DFT results

GaAlO3 (space group Cm), -1% uniaxial strain along [010] by PBE → lattice constant a 12.28 Å, lattice constant b 2.981 Å, lattice constant c 5.771 Å, density 4.681 g/cm³, mean distance to the nearest neighbour 1.840 Å, shortest distance from O to its first shell of neighbours 1.788 Å
InI (indium(I) iodide), two-dimensional crystal, -0.5% uniaxial strain in its plane, at right angles to a shortest lattice vector by PET-OMAD-S (machine-learned potential) → lowest optical phonon at the zone centre (negative if imaginary) 24.47 cm⁻¹
InF3 (indium(III) fluoride) (space group R-3c) by r²SCAN → lattice constant a 5.246 Å, lattice constant c 14.71 Å, density 4.884 g/cm³, mean distance to the nearest neighbour 2.083 Å; vs experiment: a = 5.419, c = 14.43 Å (VF3 type), density = 4.4 g/cm³
In2O3 (indium(III) oxide) (space group R-3), +3.6% shear strain between [0001] and [11-20] by PBEsol (remark: doubtful) → hole mass (harmonic mean over directions) 1.879 m_e
Na6ZnSb2 (space group C2/m) by r²SCAN → density of states within about 0.2 eV of the Fermi level 0.256 states/eV per atom
LaLuAl2O6 (space group R3), +1% biaxial strain in the (0001) plane by CHGNet 0.3.0 (machine-learned potential) → energy relative to the unstrained cell 2.603 meV/atom, mean in-plane stress, positive in tension 3.897 GPa
La2TiCoO6 (space group Fm-3m) by r²SCAN → magnetic moment 0.3 μB per atom
Al4P2AsSb (space group P-42m) by PBE (remark: without LO-TO splitting) → highest zone-center phonon 390 cm⁻¹
CdHgSSe (space group R3m) by LDA → lowest optical phonon at the zone centre (negative if imaginary) 27.74 cm⁻¹
SnWO5 (space group Pmma), -1.6% biaxial strain in the (001) plane by rev-vdW-DF2 → lattice constant a 3.811 Å, lattice constant b 3.662 Å, lattice constant c 14.95 Å, density 6.088 g/cm³, mean distance to the nearest neighbour 1.894 Å, shortest distance from O to its first shell of neighbours 1.710 Å
A-type lanthana by PBEsol (remark: without LO-TO splitting) → highest zone-center phonon 439 cm⁻¹; vs experiment: highest zone-centre phonon = 408 cm⁻¹ (single crystal, Raman spectroscopy)
CsTlBr3 (space group Pm-3m) by SevenNet-0 (machine-learned potential) → bulk modulus 17 GPa
VPtS2Se2 (space group P3m1) by rev-vdW-DF2 → calculated band gap 0.0 eV
tetragonal germania, started as Pnnm by SCAN → calculated smallest direct gap 2.280 eV; vs experiment: band gap = 4.68 eV (rutile, 10 K, optical absorption)
ordered Ga0.5Al0.5Sb (space group P3m1) by PBEsol → volume 30 Å³ per atom
PtSe2 (platinum diselenide) (space group P-3m1), on the lattice of HfSe2 by PBE+D3(BJ) → mean distance to the nearest neighbour 2.522 Å, mean distance from the Pt site to its 6 nearest neighbours 2.522 Å
ordered GaAs0.5Sb0.5 (space group R3m) by SevenNet-l3i5 (machine-learned potential) → volume 26 Å³ per atom
Ba2ZrRuO6 (space group P4/mmm) by PBE → formation energy -2.5 eV per atom
WN (space group P63/mmc) by vdW-DF-cx → volume 10 Å³ per atom; vs experiment: WN (P-6m2): volume = 10.23 Å³/atom (diffraction)
A-type Lu2O3 (space group P-3m1) by PBE → elastic constant C33 183.6 GPa, elastic constant C44 79.98 GPa
BiSbSe2Te (space group R3m) by PET-OMAD-S+D3(BJ) (machine-learned potential) (remark: without LO-TO splitting) → highest zone-center phonon 183 cm⁻¹; vs experiment: highest zone-centre phonon = 186.6 cm⁻¹ (5 K, polarised Raman scattering)
WCo7 (space group P4/mmm) by r²SCAN → density of states within about 0.2 eV of the Fermi level 0.742 states/eV per atom, spin polarisation near the Fermi level -66.99 %, largest spin moment on one atom 2.023 μB
ordered Ge0.5Si2.5N4 (space group Pm), +1.5% uniaxial strain along [010] by PBE → longest distance from Si to its first shell of neighbours 1.779 Å, mean transverse strain -0.273 %
Ba2CaMoO6 (space group Fm-3m) by PBEsol → lattice constant a 8.364 Å, density 5.751 g/cm³, mean distance to the nearest neighbour 2.162 Å; vs experiment: a = 8.38 Å
BP, sheet by MACE-MPA-0+D3(BJ) (machine-learned potential) (remark: without LO-TO splitting) → highest zone-center phonon 634 cm⁻¹
ThFe2 (space group Fd-3m), at 6 GPa by LDA (VWN) → magnetic moment 1.0 μB per atom
FeRhAl2 (space group Fm-3m), on the lattice of LiRhAl2 by PBEsol (remark: doubtful) → magnetic moment 0.0 μB per atom
LiBeP (space group P4/nmm), +0.5% biaxial strain in the (001) plane by PET-OMAD-S (machine-learned potential) → volume 13 Å³ per atom; vs experiment: unstrained LiBeP (P4/nmm): volume = 13.15 Å³/atom (diffraction)
Mo4S3Te5 (space group Cm), -2.25% uniaxial strain along [100] by r2SCAN+rVV10 → volume 22 Å³ per atom
AgCrZrS4 (space group P2/m), on the lattice of AgCrZrSe4 by r²SCAN → largest spin moment on one atom 3.087 μB
Sc2InGaO6 (space group R3), R3 order with 100% unlike pairs by MACE-MPA-0 (machine-learned potential) → energy relative to the R3 order with 54% unlike pairs 6.252 meV/atom
NaAuO2 (sodium aurate) (space group P-1), on the lattice of NaMnO2 by PBE → mean distance to the nearest neighbour 2.044 Å, mean distance from the Au site to its 4 nearest neighbours 2.004 Å